Computed values

ScGaN2 (No. 166), neutral gallium-site vacancy, 28 atoms per supercell
functional: GGA-PBEsol
net spin moment of the cell: 1.073 μB
largest spin moment on one atom: 0.090 μB

CuAl2O4 (No. 227), neutral copper-site vacancy, 28-atom host supercell, chemical potentials taken from the elemental phases
functional: r²SCAN
remark: doubtful: the run may have ended in a false, metastable or unconverged electronic or spin state
formation energy: 3.60 eV

Ru2Ni6Si3Ge (No. 6)
functional: r²SCAN
volume: 11.7 Å³ per atom

VAu3 (No. 129)
functional: GGA-PBEsol
volume: 16.1 Å³ per atom

SnSb2Te4 (R-3m), Au substituting for Sn, 1 in 4
functional: HSE
theoretical widest gap near the Fermi level: 0.495 eV
theoretical gap between filled and empty levels: 0.000 eV

Ba3Li2ZnCd3Ga6 (No. 5)
functional: SOGGA11
remark: doubtful: it includes the strain energy of another functional's geometry
formation energy: -0.34 eV per atom

YHOSe (No. 11), (110) slab, 12.5 Å thick layer
functional: HISS
remark: doubtful: it includes the strain energy of another functional's geometry
surface energy: 0.96 J/m²

Zr2PbC MAX phase, (11-20) slab, 6.7 Å thick layer
functional: HSE
theoretical band gap: 0.00 eV

FeSO4F (No. 15), substitutional nitrogen on the oxygen site (site 1 of 2), substitution level 1/16
functional: MGGAC
remark: not the ground state
net spin moment of the cell: 18.98 μB
largest spin moment on one atom: 4.311 μB

D022 TiAl3, substitutional cobalt on the aluminum site (site 1 of 2), substitution level 1/27
functional: HSE
density of states within about 0.4 eV of the Fermi level: 0.371 states/eV per atom
spin polarisation near the Fermi level: -0.54 %
net spin moment of the cell: 3.279 μB
largest spin moment on one atom: 2.411 μB

Cd3ZnTe4 (No. 26), (010) slab, 15.6 Å thick layer
functional: r2SCAN+rVV10
surface energy: 0.36 J/m²

Ca2Nb2O7 (No. 12)
functional: GGA-PBEsol
remark: doubtful
mean electron effective mass: 2.41 electron masses

Ir2PtNiAl4 (No. 99), neutral nickel-on-iridium antisite defect (8-fold site), 32 atoms per supercell
functional: DFT-LDA
density of states within about 0.4 eV of the Fermi level: 0.317 states/eV per atom

InGa3P2As2 (Cm), (010) surface, 4.0 Å film
functional: GGA-PBEsol
electron affinity: 3.72 eV

Hf2Ge (No. 140), substitutional niobium on the hafnium site, substitution level 1/16
functional: SOGGA
remark: doubtful: it includes the strain energy of another functional's geometry
substitution energy: 0.32 eV

CeRu4Sn6 (I-42m)
functional: r²SCAN
volume: 21.1 Å³ per atom

Ba2CuO3 (No. 71), substitutional rhenium on the copper site, substitution level 1/5
functional: HSE
density of states within about 0.4 eV of the Fermi level: 0.059 states/eV per atom
spin polarisation near the Fermi level: 2.20 %
net spin moment of the cell: 1 μB
largest spin moment on one atom: 0.451 μB

LaLuNb2O8 (No. 3), neutral lithium interstitial, 24 atoms per supercell
functional: DSH
theoretical gap between filled and empty levels: 0.000 eV
net spin moment of the cell: 1 μB
largest spin moment on one atom: 0.232 μB

HfZrTaS6 (No. 8), two-dimensional (2D) nanosheet, 1L
functional: r2SCAN+D3(BJ)
density of states within about 0.2 eV of the Fermi level: 0.325 states/eV per atom

TiAgCuGa (F-43m)
functional: r²SCAN
theoretical band gap: 0.00 eV

AgPS4 (No. 2), neutral sulfur-site vacancy (site 2 of 4), 36 atoms per supercell
functional: DFT-LDA
largest spin moment on one atom: 0.000 μB

Na2IrO4 (No. 12), (001) slab, 10.4 Å thick layer
functional: r²SCAN
mean distance to the nearest neighbour: 2.029 Å
distance between the film's outermost nuclei: 8.632 Å
shortest distance between two atoms: 1.824 Å

Pd2Rh2Ni (No. 8)
functional: r²SCAN
density of states within about 0.4 eV of the Fermi level: 1.159 states/eV per atom
spin polarisation near the Fermi level: -27.77 %
largest spin moment on one atom: 1.141 μB
energy of mixing from Rh4Ni and Pd4Ni in the I4/m structure: 50.01 meV/atom

TiNbW2Al12 (Pmmm), neutral W-on-Al antisite (site 1 of 6), 32-atom cell
functional: MS-B86bl
density of states within about 0.4 eV of the Fermi level: 0.349 states/eV per atom

Ge3Si2C (No. 156), neutral germanium-site vacancy (next to 3 Ge and 1 Si), 24-atom host supercell, chemical potentials taken from the elemental phases
functional: GGA-PBEsol
formation energy: 0.96 eV

ThCd2 (P6/mmm), (10-11) surface, 13.3 Å film
functional: HSE
remark: doubtful: it includes the strain energy of another functional's geometry
surface energy: 0.94 J/m²

cubic In2Ge2O7, substitutional tungsten on the germanium site, substitution level 1/8
functional: GGA-PBEsol
remark: doubtful: differences from other cells or methods may come from unequal k-meshes, smearings or other settings
largest spin moment on one atom: 0.199 μB

ZrSnO4 (No. 15), (001) slab, 5.7 Å thick layer
functional: GGA-PBEsol
electron affinity: 3.89 eV

tetragonal BaFe2As2, (101) slab, 3.7 Å thick layer
functional: GGA-PBEsol
work function: 4.16 eV
experiment: BaFe2As2 (122-type iron arsenide, I4/mmm): work function = 1.8 eV ((001) face, photoemission spectroscopy)

CsAcS2 (No. 166), (11-20) slab, 6.6 Å thick layer
functional: HSEsol
theoretical band gap: 2.54 eV

Ag5Hg4P8Cl5 (C2/m), neutral P vacancy (next to 1 Ag, 2 Hg and 1 P), 44-atom cell, from the pure elements
functional: r²SCAN
formation energy: 2.55 eV

InGa3N4 (No. 156), substitutional cadmium on the gallium site (site 3 of 6), substitution level 1/18
functional: GGA-PBEsol
substitution energy: 3.36 eV